DFT results

TlYBr₄ (space group Cmmm), +0.75% uniaxial deformation along [001] | HSE06@PBE | theoretical direct gap Eg,dir: 3.969 eV
SnGeN₂ (space group Ima2), (001) in-plane biaxial strain of -1.5% | vdW-DF-C09 | theoretical direct gap Eg,dir: 1.392 eV
cubic BaZrO3 (space group Pm-3m), -0.75% biaxial strain in the (001) plane | PBE0 | theoretical direct gap Eg,dir: 5.709 eV; vs expt.: unstrained BaZrO3 (cubic perovskite, Pm-3m): smallest direct gap 4.86 eV (UV-visible transmittance)
In2GaAlN4 (space group Cm), +1.6% biaxial strain in the (001) plane | DFT-PBEsol | theoretical direct gap Eg,dir: 0.704 eV
H₄ScNF₄ (space group I4/mcm), under an applied pressure of 2 GPa | GLLB-SC | theoretical direct gap Eg,dir: 10.61 eV
MgZnO2 (space group P3m1), -1.5% uniaxial strain along [11-20] | DFT-PBEsol | theoretical direct gap Eg,dir: 1.658 eV; vs expt.: MgZnO2 (alloy, P63mc): band gap 4.5 eV (film)
AlGaSc₂O₆ (space group Cm), constrained to the In₂GaAlO₆ lattice | DFT-PBE | theoretical direct gap Eg,dir: 2.914 eV
ZrCo₂CaO₆ (space group R32) | DFT-r2SCAN | theoretical direct gap Eg,dir: 1.001 eV
tetragonal perovskite ZrSrO₃ | vdW-DF-C09 | theoretical direct gap Eg,dir: 3.681 eV
NbYBa₂O₆ (space group Fm3̄m) | DFT-PBEsol | theoretical direct gap Eg,dir: 2.939 eV; vs expt.: band gap 3.8 eV (powder, diffuse reflectance)
Ge₃Si₅ (space group P3m1), (0001) in-plane biaxial strain of -1.5% | DFT-PBE | theoretical direct gap Eg,dir: 0.924 eV
PbRbI₂Br (space group Pmmm), structure relaxed from Pmmm at 1.5 GPa | DFT (LDA) | theoretical direct gap Eg,dir: 2.015 eV
corundum-type Ga₂O₃ | DFT (LDA) | theoretical direct gap Eg,dir: 2.951 eV; vs expt.: smallest direct gap 5.3 eV (α (corundum))
YAgF₂I₂ (space group R3m) | optB88-vdW | theoretical direct gap Eg,dir: 0.690 eV
wurtzite AlSb (space group P63mc) | DFT-PBEsol | theoretical direct gap Eg,dir: 0.968 eV; vs expt.: AlSb (zincblende, F-43m): smallest direct gap 2.3 eV (295 K, critical point E0, electroreflectance)
tetragonal perovskite TiPbO₃, (001) in-plane biaxial strain of -1% | DFT (LDA) | theoretical direct gap Eg,dir: 2.153 eV